Simulation summary

α-ZrNCl (Pmmn); HSE06; calculated direct band gap: 2.91 eV [measured: ZrNCl (R-3m): smallest direct gap = 3.4 eV (at an unstated temperature, by optical absorption)]
chromium tantalum oxide (Cr2TaO6) (P4_2/mnm, #136); PBE; atomic volume: 10.6 Å3/atom